Calculated properties

According to HSE06+D3, ordered CdTe₀.₂S₀.₈ (I-4) has a calculated minimum direct energy gap of 1.97 eV, a calculated SOC-corrected band gap of 1.86 eV, a D_calc of 5.21 g/cc and an energy relative to the most stable decomposition products of 15 meV atom⁻¹. When CdTe0.2S0.8 (alloy, wurtzite, P63mc) is measured, the optical gap is 2.0 eV (film, direct allowed transition, optical transmission). At the r²SCAN level, a (1 1 0)-oriented surface of Li₄WO₅ (I4) shows an E_vac − E_VBM of 5.9 eV. According to r2SCAN+rVV10, Mn₃Fe (Immm) has a D_calc of 7.40 g/cc, an energy relative to the most stable decomposition products of 37 meV atom⁻¹, a cohesive energy of 3.79 eV/atom and a density of states at the Fermi energy of 0.71 per eV per atom. At the r²SCAN level, a (1 1 0)-oriented surface of IrCuB (Fdd2) shows a specific surface energy of 1.8 J/m^2. According to r2SCANh, calcite-type GaBO3 (R-3c) has a V/N of 8 Å³/atom. Experimentally, it has a volume of 8.53 Å³/atom (100 K, diffraction). According to Boltzmann equation in PET-MAD, on a structure that the potential relaxed and DFT didn't, Cu2InGaS4 (I-4) (temperature: 300) has a proportion of lattice thermal conductivity due to interband phonon tunnelling at room temperature (Boltzmann transport, machine-learned interatomic potential) of 2.63 %, a τ_4ph⁻¹/τ_tot⁻¹ for heat-carrying phonons at room temperature (machine-learned potential, Boltzmann equation) of 21.9 %, a MFP below which phonons contribute 50% of κ_lat at room temperature (ML potential, BTE) of 113.4 nm, a MLIP lattice thermal conductivity in the a direction at room temperature from the phonon BTE of 5.40 W/m·K, a κL along b at room temperature (BTE, MLIP) of 5.40 W/m·K and a lattice thermal conductivity κL in the c direction at room temperature from the phonon BTE with a machine learning interatomic potential of 5.52 W/m·K. At the OFR2 level, CoAl₆Ge₂ (P-62m) shows a net spin moment of 0.0 μB/atom. At the phonons alone in r2SCAN, at 300 K level, Sc₅CCl₈ (C2/m) shows a r2SCAN electron mean free path at room temperature, including any spin-orbit correction of 6.0 nm and an intrinsic (phonon-limited) resistivity ρ at room temperature of 99.13 μΩ cm. At the r2SCAN, harmonic level, Cd₄OF₆ (P4₂/nmc) shows a minimum optical phonon frequency at q = 0 (r2SCAN, imaginary given as negative) of 77 cm⁻¹, a frequency of the top phonon branch at Γ at the r2SCAN level, ignoring LO-TO splitting of 490 cm⁻¹, a r2SCAN minimum phonon frequency ω_min over cell-doubling modes (< 0 if imaginary) of 48 cm⁻¹, a r²SCAN minimum phonon frequency (negative if imaginary, otherwise set to 0) of 0 cm⁻¹, a maximum phonon energy ħω_max (r²SCAN) of 513 cm⁻¹ and an average phonon frequency ⟨ω⟩ calculated with r2SCAN of 229 cm⁻¹. According to r²SCAN, PuFeAl (P-62m) has an E_form of -0.2 eV/atom. At the r²SCAN level, AuPb3 (Pm-3m) shows a V/N of 27 Å³/atom. Experimentally, AuPb3 (I-42m) has a volume of 26.27 Å³/atom (diffraction). According to Meep, on r2SCAN with the gap of HSE06, HT-clinoenstatite MgSiO₃ has a wire-grid polarizer extinction ratio at 193 nm of 0.0 dB and a wire grid polarizer transmission (193 nm) of 97 %. According to r²SCAN, a (1 0 0)-oriented surface of Fe₁₃Rh₃ (P4/mmm) has a specific surface energy of 2.6 J/m^2. According to r²SCAN, Ni₉SiSb₂ (P4/mmm) has an E_form of -0.2 eV/atom. According to r²SCAN, the (100) surface of FeCoSi (Pnma) has a specific surface energy of 1.7 J/m^2. At the PBE0 level, Y₂O₂(O₂) (C2/m) shows a net spin moment of 0.0 μB/atom. At the HSE06 level, Bi₂Te₂O₅(TeO₃)₂ (P2₁/c) shows a calculated minimum direct energy gap of 4.20 eV, a D_calc of 6.76 g/cc and an energy relative to the most stable decomposition products of -4 meV atom⁻¹. Experimentally, Bi2Te2O5(TeO3)2 (chekhovichite, P21) has a density of 7.005 g/cm³ (from X-ray cell). At the r²SCAN level, Ta₂Rh₃Ge (P6₃/mmc) shows a V/N of 15 Å³/atom. At the r²SCAN level, BaZnO₂ (P3₁21) shows an E_form of -2.3 eV/atom. According to r²SCAN, a (1 1 2)-oriented surface of KBa₂LaF₈ (I4/mmm) has an E_vac − E_VBM of 7.8 eV. According to PET-OMat, anharmonic (SCPH), static frequency at 300 K, on a structure that the potential relaxed and DFT didn't, Er₃Tl₄ (R-3) (temperature: 300) has a static frequency of the lowest Γ-point optical phonon at room temperature from SCPH with a machine-learned potential of 27 cm⁻¹. At the DD-RSH-CAM level, NaAlF4 (Cmcm) shows an offset of the lowest direct gap above the band gap calculated with DD-RSH-CAM of 0.00 eV. According to r²SCAN, the (11-21) surface of GdRu3B2 (P6/mmm) has a specific surface energy of 2.2 J/m^2. According to r²SCAN, KPtAg (Imma) has a bulk elastic modulus of 73 GPa.